Within MACE-MPA-0 (machine-learned potential), a neutral C interstitial in Ni2RhHf (space group P4/mmm, No. 123) (32-atom cell, from the pure elements) is found to have a formation energy of 0.42 eV.
Within HSE06 hybrid DFT, the (101) surface plane of WNb4Si3 (space group I4/mcm, No. 140) (11.2 Å film) is found to have a density of states within about 0.2 eV of the Fermi level of 0.361 states/eV per atom.
Within AM05, a neutral K monovacancy in CuKH2 (space group I-42d, No. 122) (32-atom cell, from the pure elements) (remark: doubtful: it includes the strain energy of another functional's geometry) is found to have a formation energy of 1.44 eV.
The (10-10) surface of HfPdIn (space group P-62m) (19.7 Å film) was studied in r2SCAN meta-GGA, where its density of states within about 0.2 eV of the Fermi level equals 0.516 states/eV per atom.
Within DFT (PBEsol), the (100) surface plane of TiS (titanium monosulphide) (space group I41md, No. 109) (11.2 Å film) is found to have an electron affinity of 4.41 eV.
Within r2SCAN+D3(BJ), a neutral Hf-on-vanadium antisite defect in VHfS4 (space group P-3m1, No. 164) (36-atom cell) (remark: doubtful: the cells may differ in a second way, such as a distortion that only some of them made, so their differences needn't come from the stated change) is found to have a density of states within about 0.4 eV of the Fermi level of 0.322 states/eV per atom, a net spin moment of the cell of 5.019 μB and a largest spin moment on one atom of 1.400 μB.
Nb2Cu3O8 (space group P-1, No. 2) was studied in r2SCAN meta-GGA (remark: not the ground state), where its largest spin moment on one atom equals 0.681 μB. Experiment gives Nb2Cu3O8 (P-1) an ordered moment of 0.89 μB (triclinic, polar helicoidal magnetic phase, powder, for Cu, 1.6 K).
Within DFT (PBEsol), the (100) surface of ZrAl2Si (space group I4/mmm) (3.8 Å film) is found to have a theoretical band gap of 0.00 eV.
A neutral Cu-on-Sb antisite defect (site 1 of 3) in Cu11Sb3 (space group Pm, No. 6) (28-atom cell) was studied in DFT (PBEsol), where its density of states within about 0.4 eV of the Fermi level equals 0.280 states/eV per atom.
A (100) film of Pt2Pd2Sn (about 9 Å thick ({100} on the underlying tetragonal axes)) was studied in HSE06 hybrid DFT, where its work function equals 4.83 eV.
The (100) surface plane of Ag3LiCl4 (space group I-42m, No. 121) (14.5 Å film) was studied in HLE16, where its ionization potential equals 9.10 eV.
Within HISS, a 2D form of BiInS is found to have an ionization potential of 5.32 eV.
Within HSE06 hybrid DFT, the (101) surface of RhCo (space group P4/mmm) (10.5 Å film) (remark: doubtful: the run may have ended in a false, metastable or unconverged electronic or spin state) is found to have a work function of 4.72 eV.
Within DFT (PBEsol), Ag8As (space group I4/mmm) (remark: without LO-TO splitting) is found to have a highest zone-center phonon frequency of 152 cm⁻¹.
Within MS-PBEl, Sn4AuPd2 (space group R-3m, No. 166) is found to have a density of states within about 0.2 eV of the Fermi level of 0.335 states/eV per atom.
The (010) surface of InGa3P2As2 (space group Cm) (6.0 Å film) was studied in HSE06@PBE, where its theoretical smallest direct gap equals 1.286 eV.
Within DFT (PBEsol), a neutral Te-on-Se antisite defect in ordered SnSe0.25Te0.75 (space group P2/c, No. 13) (32-atom cell) is found to have a theoretical gap between filled and empty levels of 0.000 eV.
Within LAK, Na substituting for Ru in RuO2 (space group P42/mnm) (1 in 8) (remark: doubtful: it includes the strain energy of another functional's geometry) is found to have a substitution energy of 0.63 eV.
A 2D form of AmOBr (americium(III) oxybromide) was studied in HSE03, where its largest spin moment on one atom equals 5.358 μB.
Cd incorporated on the Au sublattice in AuPdCa (space group C2/m, No. 12) (1 in 12) was studied in r2SCAN meta-GGA, where its lattice constant a equals 9.560 Å, its lattice constant b equals 5.535 Å, its lattice constant c equals 5.576 Å, its mean distance from the doped site to its 6 nearest neighbours equals 2.742 Å and its change in volume per atom equals 0.592 %.
The (100) surface plane of AlBaSiF (space group P4/nmm, No. 129) (4.2 Å film) was studied in r2SCAN+D4+SOC, where its theoretical band gap equals 0.77 eV.
The (001) surface plane of Pt2Fe (space group I41/amd, No. 141) (5.7 Å film) was studied in HSE06 hybrid DFT, where its net magnetic moment equals 1.44 μB per atom.
The (11-20) surface plane of NiIr3 (space group P-6m2, No. 187) (6.7 Å film) was studied in HSE06 hybrid DFT, where its work function equals 4.87 eV.
Within r2SCAN+rVV10, the (110) surface plane of Co2Fe3 (space group P4/mmm, No. 123) (7.9 Å film) is found to have a density of states within about 0.2 eV of the Fermi level of 0.514 states/eV per atom, a spin polarisation near the Fermi level of -50.92 % and a largest spin moment on one atom of 3.147 μB.
Within r2SCAN meta-GGA, a neutral Ru-on-Si antisite in NbRu3Si2 (space group P4/mmm) (24-atom cell) is found to have a mean outward shift of the defect site's first shell of neighbours of 0.055 Å and a largest shift of a host atom of 0.107 Å.
GaFeHf4 (space group P4/mcc, No. 124) was studied in HSE06 hybrid DFT, where its density of states within about 0.4 eV of the Fermi level equals 0.692 states/eV per atom.
A 2D form of ordered ZrSnS3.5Se0.5 (space group Pm, No. 6) (1 layer) was studied in r2SCAN+D3(BJ), where its mean electron effective mass equals 0.37 electron masses.
Te incorporated on the Se sublattice in MgIn2Se4 (magnesium indium selenide) (space group I-4, No. 82) (1 in 20) was studied in HSE06 hybrid DFT (remark: doubtful: it includes the strain energy of another functional's geometry), where its substitution energy equals 0.54 eV.
Ag substituting for Fe in Ba2FeWO6 (space group Fm-3m) (1 in 4) was studied in r2SCAN meta-GGA, where its lattice constant a equals 8.183 Å, its mean distance from the doped site to its 6 nearest neighbours equals 2.245 Å and its change in volume per atom equals 3.365 %.
In2Pt4HfSc (space group P-6m2, No. 187) was studied in GAM, where its density of states within about 0.4 eV of the Fermi level equals 0.535 states/eV per atom.
Within rVV10, In2Te5 (diindium pentatelluride) (space group C2/m, No. 12) is found to have a lowest optical phonon at the zone centre (negative if imaginary) of 33.37 cm⁻¹.
Within PBEsol+DMFT, cubic BaFeO3 (space group Pm-3m) is found to have a largest lasting moment of a d shell in the paramagnet of 3.756 μB and a largest instantaneous moment of a d shell of 3.919 μB.